Q: What does WC give for a (110)-oriented TlCsClI surface (space group #99) (10.3 Å slab)?
A: The theoretical lowest direct bandgap is 2.903 eV.

Q: What does LDA give for a (110)-oriented CoMoTa₂ surface (space group #225) (4.5 Å slab)?
A: The DOS near EF (about ±0.2 eV) is 1.308 states/eV per atom and the largest local magnetic moment (spin contribution) is 0.002 μB.

Experimentally, Cu (Fm-3m) has a vacancy formation energy of 1.3 eV (monovacancy formation enthalpy, quenching).
Task: estimate the GFN1-xTB (tight binding) result for a neutral Cu vacancy in Cu (space group Fm-3m) (27-atom cell, from the pure elements).
Answer: ΔEf 0.18 eV

In the lab, Si0.5Ge0.5 (alloy, amorphous) shows an optical gap of 1.45 eV (film, hydrogenated a-Si,Ge:H, about 50 at.% Ge, glow discharge, Tauc plot).
Task: estimate the PBE result for a neutral Ge-on-Si antisite in SiGe (space group P63/mmc) (32-atom cell).
Answer: theoretical max. energy gap near EF 0.352 eV and theoretical occupied-unoccupied gap 0.352 eV

Measurements on Y5Ru2 (C2/c) find a formation enthalpy of -191 kJ/mol (give or take 0.032, by direct-synthesis calorimetry).
Task: estimate the PBEsol result for Y5Ru2 (space group C2/c).
Answer: formation energy per atom -0.30 eV/atom

Q: What does PBEsol give for Ni₃Fe₂Mn (space group #10)?
A: The mean atomic volume is 10.8 A^3/atom.

Q: What does PET-MAD-S 1.6 (machine-learned potential) give for ordered Zn₀.₇₅Cd₀.₂₅S₀.₅Se₀.₂₅Te₀.₂₅ (space group #8)?
A: The mean atomic volume is 23.9 A^3/atom.

Experimentally, InP (P63mc) has a band gap of 1.42 eV (nanostructure, 300 K, photoluminescence).
Q: What does PBEsol give for a (101̄0)-oriented wurtzite InP surface (10.9 Å slab)?
A: The theoretical band-gap energy is 1.00 eV.

Q: What does PBEsol give for germanium incorporated on the gallium sublattice in cubic GaP (1-in-16 replacement) (remark: doubtful: it includes the strain energy of another functional's geometry)?
A: The energy of substitution is 1.61 eV.

Task: estimate the PBEsol result for TaNb2N5 (space group Cmc21).
Answer: formation energy per atom -1.07 eV/atom

Task: estimate the r2SCAN result for Al₂Co (space group #139).
Answer: C13 121.4 GPa, C33 223.7 GPa, C44 158.6 GPa and polycrystalline Poisson's ratio ν (Hill average) 0.307

Task: estimate the optB88-vdW result for a (010)-oriented SnCdCu₂O₄ surface (space group #12) (8.1 Å slab).
Answer: ionization potential 4.89 eV

Task: estimate the PBEsol result for a (112̄0)-oriented InBP₂ surface (space group #160) (7.3 Å slab).
Answer: conduction band minimum below the vacuum level 4.48 eV

When CdTe (zinc blende, F-43m) is measured, the electron affinity is 4.28 eV (300 K).
Task: estimate the revPBE result for a (110)-oriented zinc blende CdTe surface (9.3 Å slab).
Answer: conduction band minimum below the vacuum level 3.80 eV

Task: estimate the r2SCAN result for Al₃PbSr₂Ge₃H₃ (space group #146).
Answer: formation energy per atom -0.36 eV/atom

Task: estimate the r²SCAN+D3(BJ) result for a two-dimensional structure of SnSSe (space group #12) (2 layers thick).
Answer: conduction band minimum below the vacuum level 5.23 eV

Task: estimate the PBE result for a neutral vacancy on the potassium sublattice in ScKSTe (space group #160) (supercell size: 28 atoms).
Answer: mean outward NN displacement Δr around the defect 0.006 Å and largest host-atom relaxation distance 0.116 Å

Q: What does HSE06 give for the (11-20) surface of PbSnSSe (space group R3m) (4.2 Å film)?
A: The ionization potential is 5.08 eV.

Task: estimate the MACE-MPA-0 (machine-learned potential) result for MgCd2ZnO4 (space group P3m1).
Answer: mean atomic volume 14.6 A^3/atom

Task: estimate the PBEsol result for FeBi₂ScO₆ (space group #146) (remark: not the ground state).
Answer: length of lattice vector a 5.641 Å and lattice parameter c 14.07 Å

In experiments on AlP (F-43m), the formation enthalpy is -166.5 kJ/mol (single crystal, 298 K).
Task: estimate the rSCAN result for wurtzite AlP (remark: doubtful: it includes the strain energy of another functional's geometry).
Answer: formation energy per atom -0.76 eV/atom

Task: estimate the PBE+D3(BJ) result for arsenic incorporated on the selenium sublattice (site 4 of 6) in ordered Mo₀.₅W₀.₅Se₁.₅Te₀.₅ (space group #156) (1-in-18 replacement).
Answer: energy of substitution 1.41 eV

Q: What does PBEsol give for bismuth incorporated on the germanium sublattice in ordered Si₀.₅Ge₀.₂₅Sn₀.₂₅ (space group #115) (+2.4% biaxial strain in the (001) plane, 1/8 doping)?
A: The theoretical occupied-unoccupied gap is 0.000 eV.

Task: estimate the PBE result for a (010)-oriented ordered NiGe₀.₅Si₀.₅ surface (space group #31) (10.7 Å slab).
Answer: specific surface energy 1.62 J/m^2